Simulation summary

formula  space group  case  functional  calculated E_gap [eV]  lab value
ordered Si1.5Ge0.5C3  Cm, no. 8  -  vdW-DF3-opt2  0.73  -
Ag2Cu5Al  I4/mmm  on the lattice of Ag2Zn5Al  LDA  0.00  -
OsCaBaO6  P3, no. 143  -  r2SCAN+D3(BJ)-ATM  1.36  -
AgSrP  P6_3/mmc, no. 194  in the unit cell of BaAgP  HSEsol  0.34  -
InGaS2  Pmn21  -  HSE12s  2.16  -
ZrZnO3  R-3, no. 148  in the unit cell of ZnTiO3  PBEsol  3.77  -
Rb2TeBr4I2  C2/m, no. 12  in the unit cell of K2TeBr4I2  HSEsol  2.10  -
ZrSrAs2O8  C2/m, no. 12  pressurized to 8 GPa  r2SCAN  4.34  -
GaCo2Ge2  P-3m1, no. 164  -  SCAN  0.00  -
low cristobalite (SiO2)  -  +2% equibiaxial strain in (110)  HSE06  7.31  unstrained SiO2 (phase not stated): band gap 9.0 eV (300 K)
ordered K2Si0.5Ge0.5P2  I222, no. 23  +2% strain applied along the [001] axis  r2SCAN+D3(BJ)  1.34  -
ordered Ga0.25Al0.75As0.25Sb0.75  R3m, no. 160  -  PBEsol0  1.49  -
CuGeSbTe  R3m  +1.2% shear strain between [0001] and [11-20]  r2SCAN+SOC  0.00  -
ordered Mg0.4Zn0.6Se0.2Te0.8  R3m, no. 160  -  r2SCAN  1.83  -
ZnPt3  I4/mmm, no. 139  -  r2SCAN-L  0.00  -
FeCoAl2  Fm-3m  -  HSE06  0.00  -
Cs5H3F2  C2/m, no. 12  -2.4% equibiaxial strain in (001)  r2SCAN+D4  3.23  -
beta-BeO  -  +1% equibiaxial strain in (110)  GW (G0W0@r2SCAN)  10.15  unstrained BeO (adamantine): band gap 10.5 eV (300 K)
SnCaP2O8  C2/m, no. 12  -  HSE06  5.53  -
ordered MoSe1.5Te0.5  P-6m2, no. 187  -  TPSSh  0.91  MoSe1.5Te0.5 (alloy, P63/mmc): optical gap 1.42 eV (1 layer, photoluminescence peak)
Hg4At3Br5  Cm  -  rVV10  0.91  -
AlBP2  Pmn21  +2.4% uniaxial strain along [001], other dimensions held  GW (G0W0@r2SCAN)  1.53  -
NbSiAs  P4/nmm, no. 129  -1% equibiaxial strain in (110)  PBEsol  0.00  unstrained NbSiAs (P4/nmm): band gap 0 eV (a metal, no gap)
Al3AsSb2  Imm2  at 6 GPa  PBE0  2.22  -
Hg3Sn2Se2Te3  R3m  -  HISS  0.00  -
CaLaPd  I4mm  -  HISS+SOC  0.00  -
AlB4N5  Imm2, no. 44  -1% equibiaxial strain in (001)  TASK  4.38  -
ordered Ba3In0.5Ga0.5O5  I-42m, no. 121  -1.5% equibiaxial strain in (001)  PBEsol  0.00  -
B3 ZnO  -  -2.4% strain applied along the [001] axis  GW (G0W0@r2SCAN)  2.26  unstrained ZnO (zinc blende, F-43m): band gap 3.27 eV
PdP2  C2/c, no. 15  [001] axis strained by -2.4%, remaining dimensions unchanged  B3PW91  1.47  unstrained PdP2 (C2/c): band gap 0.65 eV
ordered Ca2ZnSb0.5As0.5Bi  Cm, no. 8  -  SCAN+rVV10  0.39  -
ZnLaSi  P4/nmm, no. 129  -  revTPSS  0.00  -